Task: estimate the LDA result for ordered CdSe0.5Te0.5 (No. 156).
Answer: calculated electronic band gap 0.19 eV

Task: estimate the LDA result for GeSc2Se4 (No. 119) (remark: doubtful: the gap is so narrow that the bands may be inverted).
Answer: directional harmonic mean hole mass ⟨1/m_h*⟩⁻¹ 0.371 m0

Q: What does PBE give for Mg6SiO8 (No. 186) (remark: doubtful: it includes the strain energy of another functional's geometry)?
A: The formation energy is -2.03 eV per atom.

Task: estimate the PBE+D3(BJ) result for B5NP4 (No. 8) (-2% uniaxial strain along [010]).
Answer: calculated electronic band gap 0.72 eV

Q: What does PBEsol give for ordered PbTi0.5Hf0.5O3 (No. 123)?
A: The formation energy is -2.42 eV per atom.

Task: estimate the AM05 result for GaAl2P3 (No. 156).
Answer: calculated minimum direct energy gap 1.617 eV

Task: estimate the PBEsol result for ordered In0.5Ga0.5N (No. 8) (+3.6% shear strain between [100] and [010]).
Answer: directional harmonic mean hole mass ⟨1/m_h*⟩⁻¹ 0.152 m0, strain energy 3.613 meV per atom and shear stress 2.413 GPa

Task: estimate the r2SCAN result for SrPbSn2O6 (No. 123) (remark: without LO-TO splitting).
Answer: highest-frequency Γ mode without LO–TO splitting 755 1/cm

Task: estimate the r2SCAN+D3(BJ) result for LaCuTi2O6 (P4/mmm).
Answer: formation energy -2.94 eV per atom

Q: What does HSE06@PBE give for ordered In0.5Ga0.25Al0.25N (No. 8) (-2% uniaxial strain along [100])?
A: The calculated electronic band gap is 1.76 eV.

Task: estimate the revTPSS result for InGaNSb (P3m1) (on the lattice of InAlNSb).
Answer: density of states within about 0.2 eV of the Fermi energy 0.189 states/eV per atom

Task: estimate the LDA result for Hf2ZrNb3N6 (No. 156) (+1% biaxial strain in the (0001) plane).
Answer: density of states within about 0.4 eV of the Fermi energy 0.385 states/eV per atom, strain energy 3.197 meV per atom and mean in-plane stress σ_∥ (positive = tensile) 5.010 GPa

Experimentally, GaN (wurtzite, P63mc) has a band gap of 3.5 eV.
Q: What does HSE06 give for B1 GaN?
A: The calculated electronic band gap is 1.61 eV.

Task: estimate the SevenNet-l3i5 (machine-learned potential) result for a sheet of Sn3Se5S (+1% biaxial strain in its plane).
Answer: strain energy 1.542 meV per atom and average in-plane stress (tensile positive) 0.559 N/m

Q: What does PBEsol give for ScAlO3 (No. 160) (remark: without LO-TO splitting)?
A: The highest-frequency Γ mode without LO–TO splitting is 668 1/cm.

In the lab, unstrained BiFeO3 (rhombohedral R3c) shows a density of 8.33 g/cm³ (powder, X-ray density, XRD Rietveld).
Task: estimate the rev-vdW-DF2 result for BiFeO3 (P4mm) (-1.6% biaxial strain in the (001) plane).
Answer: cell parameter a 3.655 Å, lattice parameter c 4.842 Å, density 8.030 g/cm^3, nearest-neighbor distance averaged over all atoms 1.991 Å, minimum first-shell coordination distance d_min of Fe 1.863 Å and first-shell Fe bond distance (max.) 1.953 Å

Task: estimate the PET-OMat-S (machine-learned potential) result for Ni3Cd3Te4 (No. 6) (-2.4% biaxial strain in the (010) plane).
Answer: strain energy 5.465 meV per atom and mean in-plane stress σ_∥ (positive = tensile) -1.564 GPa

Task: estimate the PBEsol result for LiRuY2 (No. 225).
Answer: density of states within about 0.2 eV of the Fermi energy 0.635 states/eV per atom, mean Fermi speed 4.514 10⁵ m/s, orientationally averaged unscreened plasma frequency 4.407 eV and directionally averaged resistivity–mean free path product 12.38 10⁻¹⁶ Ω m²

Task: estimate the MEAM (force field) result for MnCo3 (No. 12).
Answer: G_H 72.20 GPa, aggregate Young's modulus Y (VRH) 191.9 GPa, Poisson's ratio (Hill) 0.329, longitudinal wave speed c_L in a polycrystal 5.748 km s⁻¹, v_t (polycrystal) 2.900 km s⁻¹ and θ_D from the mean sound velocity 432.6 K

Task: estimate the LDA result for an ultrathin sheet of GeSe (+0.5% biaxial strain in its plane).
Answer: nearest-neighbor distance averaged over all atoms 2.488 Å, vertical distance between the top and bottom atoms 2.612 Å, minimum first-shell coordination distance d_min of Ge 2.488 Å and first-shell Ge bond distance (max.) 2.648 Å

Task: estimate the PBE result for PbTaSbO6 (No. 216).
Answer: conduction-band effective mass 0.36 m0

Task: estimate the PBE+U result for Cu3Cr2MnO6 (No. 12).
Answer: formation energy -1.68 eV per atom

In experiments on Hf0.5Ti0.5O2 (Pbcn), the density is 7.21 g/cm³.
Q: What does PBE give for ordered Hf0.5Ti0.5O2 (No. 141)?
A: The density is 6.517 g/cm^3, the nearest-neighbor distance averaged over all atoms is 1.860 Å, the cell parameter a is 6.797 Å, the lattice parameter c is 6.405 Å and the mean Ti-site bond distance (CN = 4) is 1.810 Å.

Q: What does PBEsol give for BaPS3 (No. 14)?
A: The formation energy is -1.23 eV per atom.